DFT results

According to DFT (LDA), C6 Nb5 [#193] (on the lattice of Nb5N6) has a DOS near E_F (about ±0.4 eV) of 0.395 states/eV per atom.
At the DFT-PBEsol level, pyrite platinum diphosphide shows a volume per atom of 15.4 A^3/atom. When PtP2 (Pa-3) is measured, the volume is 15.40 Å³/atom (diffraction).
According to DFT (LDA), alpha-MoCl3 [C2/m] has a magnetization M of 0.00 μB/atom.
At the DFT (LDA) level, ferroelectric lithium tantalate [#161] shows a calculated E_g (direct) of 3.734 eV. In experiments on it, the smallest direct gap is 4.9 eV (298 K).
According to DFT-r2SCAN, Nb1 O4 Ta1 [#31] has a calculated E_g of 0.00 eV.
At the DFT-PBE level, Ag1 In1 [#123] shows a DOS near E_F (about ±0.2 eV) of 0.349 states/eV per atom and a mean Fermi speed of 12.37 10⁵ m/s.
At the DFT-PBE level, MnCo [P-6m2] (remark: doubtful: it includes the strain energy of another functional's geometry) shows a formation energy per atom of 0.05 eV per atom.
According to DFT-r2SCAN, NiCu [P-6m2] (remark: doubtful: it includes the strain energy of another functional's geometry) has a formation energy per atom of 0.07 eV per atom.
According to DFT-PBE, Co3 Ga1 Nb1 Ta1 [#187] (-2.4% uniaxial strain along [0001], other dimensions held) has a DOS near E_F (about ±0.4 eV) of 1.216 states/eV per atom, an energy relative to the unstrained structure of 9.379 meV atom⁻¹ and a σ (uniaxial, tension positive) of -9.519 GPa.
At the rSCAN level, LiCoO2 (lithium cobaltate) [#123] shows a volume per atom of 8.1 A^3/atom. Experimentally, LiCoO2 (R-3m) has a volume of 8.04 Å³/atom (298 K, diffraction).
At the rigid-ion Morse (force field) level, Ba1 O6 Sr1 Zr2 [#44] (+1.2% uniaxial strain along [001]) shows an energy relative to the unstrained structure of 1.467 meV atom⁻¹ and a σ (uniaxial, tension positive) of 2.704 GPa.
At the DFT-PBEsol level, C3 Si1 [#156] (+3.6% shear strain between [0001] and [1-100]) (remark: without LO-TO splitting) shows a highest Γ-point phonon frequency of 1104 cm^-1.
At the DFT-PBEsol level, stannite-type Cu2CdSiTe4 (at 2 GPa) (remark: without LO-TO splitting) shows a highest Γ-point phonon frequency of 367 cm^-1.
At the DFT-PBEsol level, Ag1 Ni1 [#123] (+2.4% uniaxial strain along [001]) shows a volume per atom of 13.5 A^3/atom.
At the DFT-PBE level, cubic perovskite caesium lead iodide shows a hole conductivity effective mass (directional harmonic mean) of 0.151 m0.
At the r2SCAN+rVV10 level, In1 O3 Sc1 [#9] (remark: doubtful: it includes the strain energy of another functional's geometry) shows a formation energy per atom of -2.83 eV per atom.
At the DFT-PBEsol level, Li1 O6 Pb2 Re1 [#225] shows an electron band mass of 0.69 m0.
At the DFT-PBE level, As10 Fe2 La9 Mn8 [#71] shows a formation energy per atom of -0.66 eV per atom.
According to PET-MAD-S 1.6 (machine-learned potential), Mg4 S1 Te3 [#115] has a formation energy per atom of -1.20 eV per atom.
At the DFT-PBE level, antiperovskite tetrairon nitride shows a DOS near E_F (about ±0.2 eV) of 0.893 states/eV per atom, a spin polarization near the Fermi level of -59.57 % and a maximum local spin moment of 3.022 μB. Experimentally, it has an ordered moment of 3 μB (perovskite type, for Fe, Fe(e) site).
At the PET-OMat-S (machine-learned potential) level, PbHfO3 (lead hafnate) [#99] (-1.6% uniaxial strain along [001]) shows a volume per atom of 14.4 A^3/atom. Experiment gives unstrained PbHfO3 (Pbam) a volume of 14.12 Å³/atom (diffraction).
According to DFT-r2SCAN, Pt2 Th1 [#227] has a calculated density of 17.41 g/cm^3, a mean NN distance of 2.917 Å, a lattice constant a of 7.800 Å and an avg. NN distance at the Pt site (6 neighbors) of 2.758 Å.
At the DFT-PBE level, Mo3 Se5 Te3 W1 [#156] shows a calculated E_g (direct) of 0.239 eV.
At the PBE+U level, Zn2Fe2Ir2O9 [P-3c1] shows a formation energy per atom of -1.41 eV per atom.